Zr3Ag4Zn2 in Cccm, (010) surface; r2SCAN+rVV10; workfunction 4.56 eV
Cu2LiSi in Fm-3m, (1 1 1) face; r2SCAN; workfunction 3.20 eV
Co2GeAs in P2_1/c, (1 0 1) face, spin-unpolarized; r2SCAN; workfunction 4.96 eV
Sc4SiTe3 in P2/c, (0 1 1) face; r2SCAN; workfunction 3.39 eV
NiMoB2 in Pnma, (2 1 0) face, spin-unpolarized; r2SCAN; workfunction 5.06 eV
Zr2LiSb3 in P-4m2, (1 1 2) face; r2SCAN+rVV10; workfunction 4.06 eV
InTe in Pm-3m, (111) surface; r2SCAN+rVV10; workfunction 4.92 eV
Heusler MnNi2Ge, (1 1 0) face; r2SCAN; workfunction 4.55 eV
Ta5Ge3 in I4/mcm, (001) surface; r2SCAN; workfunction 3.91 eV
GaSc2P in Cmcm, (1 0 1) face; r2SCAN; workfunction 3.97 eV
Ga6AgNa in P4/mmm, (1 1 2) face; r2SCAN; workfunction 4.15 eV
AlTa3 in Pm-3n, (1 0 0) face; r2SCAN; workfunction 4.00 eV
Ga3CuMg3 in C2/m, (1 1 3) face; r2SCAN; workfunction 4.07 eV
ZnTi3N in Cmcm, (0 1 1) face; r2SCAN+rVV10; workfunction 3.90 eV
NiSc3Si3 in C2/m, (2 0 -1) face, spin-unpolarized; r2SCAN; workfunction 3.02 eV
Ti3GaN4 in Pm-3m, (1 1 0) face; r2SCAN; workfunction 3.42 eV
Nb2Hf3B6 in Cmmm, (1 3 1) face; r2SCAN; workfunction 4.02 eV
Co4TaSc3 in P4/mmm, (1 0 4) face; r2SCAN; workfunction 4.07 eV
Mn3Tl2Te6 in C2/m, (0 0 1) face; r2SCAN; workfunction 3.81 eV
Ga3Rh2Ba in Cmcm, (1 0 0) face; r2SCAN; workfunction 2.35 eV
TaTi4C4 in C2/m, (3 1 -2) face; r2SCAN; workfunction 3.79 eV
Ni3P3O11 in P2_1/c, (1 0 0) face; r2SCAN; workfunction 8.52 eV
Zr2Sc3N4 in C2/m, (2 0 1) face; r2SCAN; workfunction 3.07 eV
SnTe2 in P-3m1, (0001) surface; r2SCAN+rVV10; workfunction 5.38 eV
RhNb5Ta6 in Immm, (0 1 1) face; r2SCAN; workfunction 3.83 eV
AlSc3Si2 in Cmcm, (0 1 0) face; r2SCAN; workfunction 2.96 eV
Pd5Al6 in P-3m1, (01-14) surface; r2SCAN; workfunction 4.64 eV
Ca3Bi4 in Cmcm, (010) surface; r2SCAN; workfunction 4.07 eV
FeLaSi in P4/nmm, (0 0 1) face; r2SCAN+rVV10; workfunction 2.31 eV [expt.: FeLaSi (P4/nmm): work function = 3.2 eV (powder)]
HfTa2 in P63/mmc, (10-12) surface; r2SCAN; workfunction 3.70 eV
Hf4C2N in C2/m, (1 0 1) face; r2SCAN; workfunction 3.14 eV
TbNiIn2 in Cmcm, (112) surface, no spin; r2SCAN+rVV10; workfunction 4.08 eV